Calculated properties

When a free-standing 2D crystal of lead monosulfide (keeping the PbSe lattice) is calculated with DFT-LDA (remark: without LO-TO splitting), the highest zone-center phonon is 293 cm⁻¹. We ran SCAN on hexagonal TiSiC2 (P63mc, no. 186) (+1.6% biaxial strain in (11-20), no Poisson relaxation) and found that its hole mass (harmonic mean over directions) is 1.495 m_e, its energy relative to the unstrained cell is 8.387 meV/atom and its mean in-plane stress, positive in tension is 7.011 GPa. Experimentally, Au2Na (Fd-3m) at ambient pressure has a volume of 20.16 Å³/atom (diffraction). We ran DFT (PBEsol) on cubic Au2Na (Fd-3m, no. 227) (at 7.5 gigapascals) and found that its volume is 19 Å³ per atom. When orthorhombic ordered Ta0.5Nb0.5C (Pmmn, no. 59) is calculated with WC (remark: doubtful), the density of states within about 0.2 eV of the Fermi level is 0.332 states/eV per atom. When B2 WMo (Pm-3m) (-1.5% uniaxial strain along [111]) is calculated with EAM (force field), the lowest optical phonon at the zone centre (negative if imaginary) is 191.7 cm⁻¹. When monoclinic KCsGe2Br6 (Pm, no. 6) (uniaxially strained by -3% along [100]) is calculated with r2SCAN meta-GGA, the lattice constant a is 6.013 Å, the lattice constant b is 7.578 Å, the lattice constant c is 8.258 Å, the density is 3.659 g/cm³, the mean distance to the nearest neighbour is 2.694 Å and the shortest distance from Ge to its first shell of neighbours is 2.474 Å. When orthorhombic PtZrSi2 (Pmc21, no. 26) (uniaxially strained by +1% along [010]) is calculated with PET-OMAD-S (machine-learned potential), the volume is 16 Å³ per atom. When CsCl-type MnHg (Pm-3m) is calculated with PW91, the magnetic moment is 0.0 μB per atom. When Fe3GaN (Pm-3m) is calculated with PET-OMat-S (machine-learned potential), the volume is 10 Å³ per atom. We ran DFT (PBE) on L10 ZnPt (+0.5% (001) biaxial strain) and found that its density of states within about 0.2 eV of the Fermi level is 0.214 states/eV per atom, its mean Fermi velocity is 11.15 10⁵ m/s, its energy relative to the unstrained cell is 0.128 meV/atom and its mean in-plane stress, positive in tension is 0.730 GPa. When tetragonal AgSbO2 (P4mm, no. 99) is calculated with SevenNet-l3i5+D3(BJ) (machine-learned potential) (remark: without LO-TO splitting), the highest zone-center phonon is 531 cm⁻¹. When L10 NiPt (at 4 gigapascals) is calculated with SevenNet-0 (machine-learned potential), the volume is 13 Å³ per atom. We ran DFT (PBE) on trigonal BiSnCuAu (P3m1, no. 156) (-2% (11-20) biaxial strain) and found that its strain normal to the (11-20) plane is 2.626 %. We ran DFT (PBEsol) on orthorhombic SnHfSi2O8 (Cmmm, no. 65) and found that its volume is 10 Å³ per atom. We ran DFT (PBEsol) on orthorhombic NiCoFeMn (Pmm2, no. 25) and found that its density of states within about 0.4 eV of the Fermi level is 1.257 states/eV per atom and its largest spin moment on one atom is 2.328 μB. We ran PET-OMAD-S (machine-learned potential) on MgZnSeTe (R3m) and found that its lowest optical phonon at the zone centre (negative if imaginary) is 36.47 cm⁻¹.